First-principles data

Within r²SCAN, zinc metastannate (ZnSnO3) (space group P4/mbm) is found to have a volume of 11.8 Å³ per atom.

Within PET-OMat-S (machine-learned potential), Ru2CoPt4Cu (space group P4/mmm) is found to have a volume of 14.2 Å³ per atom.

Within rVV10, Zr2Al3 (space group Fdd2) (-2% biaxial strain in the (001) plane) is found to have a volume of 18.2 Å³ per atom.

MnPdGa2 (space group P4/mmm) was studied in MACE-MPA-0 (machine-learned potential) (remark: not the ground state), where its volume equals 14.5 Å³ per atom.

Within r²SCAN, MgSc3O (space group Cmmm) is found to have a volume of 18.3 Å³ per atom.

Experimentally, CO2 (Pa-3) at ambient pressure has a volume of 14.82 Å³/atom (150 K, diffraction). carbon dioxide phase III (at 6 GPa) was studied in PBEsol+D3, where its volume equals 10.4 Å³ per atom.

In experiments on Ga2S3 (Cc), the volume is 21.34 Å³/atom (294 K, diffraction). Ga2S3 (space group Cm) was studied in MACE-MPA-0 (machine-learned potential), where its volume equals 25.2 Å³ per atom.

In experiments on C18H10Br2N2O4 (P21/c) at ambient pressure, the volume is 11.87 Å³/atom (293 K, diffraction). Within r²SCAN+rVV10, C18H10Br2N2O4 (space group P21/c) (at 0.5 GPa) is found to have a volume of 10.5 Å³ per atom.

Ta3W3Mo2 (space group Immm) (+2.4% uniaxial strain along [001]) was studied in PBEsol, where its volume equals 16.4 Å³ per atom.

Experiment gives C8H10 (P21/c) at ambient pressure a volume of 9.18 Å³/atom (160 K, diffraction). Within PET-OMat-S+D3(BJ) (machine-learned potential), C8H10 (space group P21/c) (at 3 GPa) is found to have a volume of 7.3 Å³ per atom.

Within PBEsol, Rb2VBr5 (space group I4mm) is found to have a volume of 34.9 Å³ per atom.

Mg2Zn3S2Se3 (space group Imm2) (+2% biaxial strain in the (010) plane) was studied in PET-OMat-S (machine-learned potential), where its volume equals 24.0 Å³ per atom.